[hybrid DFT (HSE06)] hexagonal SrAuSb in P6̄m2, no. 187: calculated band gap = 0.0 eV
[r2SCAN+D3(BJ)] NaPt2Se3 in R-3m: lowest optical phonon at the zone centre (negative if imaginary) = 63.18 cm⁻¹
[MACE-MPA-0 (machine-learned potential)] Ca2AlGaTa2O10 in C2: energy of formation = -3.0 eV per atom
[TASK] monoclinic InB₃SbAs₃ in Pm, no. 6: calculated band gap = 0.2 eV
[evGW0@r2SCAN] orthorhombic CdMg₃Te₄ in Pmm2, no. 25: calculated smallest direct gap = 3.316 eV [measured: CdMg3Te4 (alloy, F-43m): band gap 2.8 eV (film)]
[DFT (r2SCAN)] LiIrSe2 in R-3m, -3% biaxial strain in the (11-20) plane: volume = 18 Å³ per atom
[PET-OMAD-S+D3(BJ) (machine-learned potential)] InAl4As2Sb3 in Cm, +2% uniaxial strain along [010]: volume = 27 Å³ per atom
[r2SCAN+D3(BJ)-ATM] cubic BeCd₃S₄ in P4̄3m, no. 215 (remark: without LO-TO splitting): top optical phonon = 464 cm⁻¹
[hybrid DFT (HSE06)] cubic KTaO₃, +3.6% shear strain between [001] and [110]: lowest optical phonon at the zone centre (negative if imaginary) = -62.93 cm⁻¹
[DFT (r2SCAN)] rhombohedral ScIn₃Se₆ in R3, no. 146 (remark: doubtful): static permittivity = 24
[optPBE-vdW] trigonal Y₃LuO₆ in P3m1, no. 156: hole mass (harmonic mean over directions) = 0.958 m_e
[DFT-PBEsol] rhombohedral ScAgSe₂ in R3m, no. 160, +3% uniaxial strain along [0001], other dimensions held (remark: doubtful): static permittivity = 21
[DFT-PBEsol] tetragonal CdPt₅P in P4/mmm, no. 123, on the lattice of MgPt5P: density of states within about 0.2 eV of the Fermi level = 0.446 states/eV per atom
[B3PW91] rhombohedral Rb₃SbTe₃ in R3m, no. 160, on the lattice of Cs3SbTe3: calculated smallest direct gap = 2.317 eV
[DD-RSH-CAM] orthorhombic SrMgS₄ in I222, no. 23: calculated band gap = 3.2 eV
[MACE-MPA-0 (machine-learned potential)] AgHg2GaTe4 in I-42m: volume = 35 Å³ per atom
[PET-MAD-S 1.6 (machine-learned potential)] orthorhombic Ca₂La₂IrRu₃Sn₄ in Fmm2, no. 42: energy of formation = -0.6 eV per atom
[DFT-PBEsol] Ca2Zn3 in P-3m1 (remark: without LO-TO splitting): top optical phonon = 214 cm⁻¹
[DFT-PBEsol] orthorhombic LaScPt₂ in Amm2, no. 38: bulk modulus = 108 GPa
[DFT (LDA)] monoclinic BaLaF₅ in C2/c, no. 15: calculated smallest direct gap = 6.848 eV
[MACE-MPA-0+D3(BJ) (machine-learned potential)] monoclinic SnWMoS₆ in Cm, no. 8, +2% uniaxial strain along [010], other dimensions held (remark: without LO-TO splitting): top optical phonon = 399 cm⁻¹
[DFT (r2SCAN)] hexagonal LaPd₃Au₂ in P6/mmm, no. 191, on the lattice of SrPd3Au2: calculated band gap = 0.0 eV
[DFT (r2SCAN)] ScRu2RhB2 in Cmmm: volume = 13 Å³ per atom
[WC] trigonal Cu₂NbAs₂ in P3̄m1, no. 164: lowest optical phonon at the zone centre (negative if imaginary) = 101.6 cm⁻¹